First-principles data

Task: estimate the DFT-PBEsol result for a neutral Al-on-In antisite in InGa2AlSb4 (Pmm2) (under -2.25% of biaxial strain in the (100) plane ({100} on the underlying tetragonal axes), 32-atom cell).
Answer: average outward displacement of the defect's nearest neighbors -0.111 Å and largest atomic shift in the host crystal 0.116 Å

Q: What does DFT-PBEsol give for L12 FeNi$_3$(111) (Pm$\bar{3}$m, cubic) (slab thickness = 8.1 Å)?
A: The surface energy σ is 2.4 J/m2.

Task: estimate the revPBE result for Zr$_2$TiSnO$_8$ (I$\bar{4}$m2, tetragonal) (remark: doubtful: it includes the strain energy of another functional's geometry).
Answer: formation energy per atom -2.6 eV per atom

Q: What does PW91 give for CuHfZr (C2/m, monoclinic)?
A: The DOS within ~0.4 eV of E$_F$ is 0.988 states/eV per atom.

Task: estimate the DFT-PBEsol result for a neutral Te vacancy in PtTe2 (P-3m1) (27-atom cell, Pt-rich).
Answer: defect formation enthalpy ΔH$_f$ 1.4 eV

Q: What does rev-vdW-DF2 give for InGaTe2 (Pm) (remark: doubtful)?
A: The DOS within ~0.4 eV of E$_F$ is 0.427 states/eV per atom.

Q: What does revPBE give for a (001) film of Pb (about 7 Å thick, with Bi for the outermost Pb)?
A: The DOS within ~0.2 eV of E$_F$ is 0.638 states/eV per atom.

Q: What does optB86b-vdW give for an atomically thin sheet of 1T-TiSe$_2$ (3 layers thick)?
A: The calculated bandgap energy is 0.0 eV.
In experiments on TiSe2 (single layer, (1x1) normal phase, P-3m1), the band gap is 0.1 eV (monolayer, film, 300 K, ARPES).

Task: estimate the WC result for MgCdZn$_2$Te$_4$(010) (Cm, monoclinic) (slab thickness = 9.0 Å).
Answer: calculated bandgap energy 1.8 eV

Q: What does DFT (LDA) give for Hg$_{\mathrm{Ga}}$ (site 2 of 3) in InGa$_3$Sb$_4$ (R3m, rhombohedral) (1 of 12 replaced)?
A: The a-axis lattice constant is 4.351 Å, the c is 42.96 Å, the average of the 4 shortest interatomic distances from the doping site is 2.713 Å and the atomic volume change ΔΩ/Ω$_0$ is 0.750 %.

Task: estimate the PBE+D3(BJ) result for an atomically thin sheet of Y$_2$Se$_3$ (R$\bar{3}$m, rhombohedral) (3 layers thick).
Answer: calculated bandgap energy 1.7 eV

Task: estimate the DFT-PBE result for Cd$_{\mathrm{Fe}}$ in Bi$_2$AlFeO$_6$ (R3, rhombohedral) (1 of 4 replaced) (remark: not the ground state; doubtful: it includes the strain energy of another functional's geometry).
Answer: energy of substitution 2.0 eV

Task: estimate the PET-OMAD-S+D3(BJ) (machine-learned potential) result for W2Se3S (Cm).
Answer: cell volume per atom 18 A^3/atom

Task: estimate the DFT-PBE result for a film, in (100) orientation, of Pd$_2$Ni$_3$ (~7 Å thick ({211} of the parent cubic lattice), outermost Pd replaced by Au).
Answer: workfunction 4.9 eV

Task: estimate the DFT-PBEsol result for Se$_{\mathrm{Te}}$ in LiSbTe$_2$ (P$\bar{4}$2$_1$m, tetragonal) (1 of 16 replaced) (remark: doubtful).
Answer: energy of substitution -0.4 eV

Q: What does DFT (r2SCAN) give for the (110) surface of cubic KBH4 (F-43m) (7.1 Å film)?
A: The CBM depth below vacuum is 0.8 eV.

Task: estimate the DFT-PBEsol result for PtGe$_2$(010) (Pnnm, orthorhombic) (slab thickness = 15.5 Å).
Answer: surface energy σ 1.3 J/m2

Task: estimate the optB88-vdW result for the (010) surface of Ti3CN2 (Immm) (6.3 Å film) (remark: doubtful: it includes the strain energy of another functional's geometry).
Answer: surface energy σ 1.6 J/m2

Task: estimate the rev-vdW-DF2 result for WMoSe$_4$ (C2/m, monoclinic).
Answer: cell volume per atom 21 A^3/atom

Task: estimate the optB86b-vdW result for Ni$_3$Ga$_2$Sn$_2$(001) (C2/m, monoclinic) (slab thickness = 14.7 Å).
Answer: workfunction 4.4 eV

Task: estimate the DFT-PBE result for MgCd$_3$S$_2$Te$_2$(11$\bar{2}$0) (R3m, rhombohedral) (slab thickness = 10.8 Å).
Answer: CBM depth below vacuum 3.9 eV

Task: estimate the DFT-PBE result for a sheet of Bi4Sb2STe8 (C2/m) (2 layers).
Answer: ionization energy 4.9 eV

Task: estimate the rev-vdW-DF2 result for PtSeTe(010) (Cm, monoclinic) (slab thickness = 5.9 Å).
Answer: DOS within ~0.2 eV of E$_F$ 0.444 states/eV per atom

Q: What does PET-MAD-S 1.6 (machine-learned potential) give for In$_3$Al$_2$As$_2$Sb$_3$ (R3m, rhombohedral)?
A: The lowest zone-center optical phonon frequency (negative if imaginary) is 28.33 cm^-1.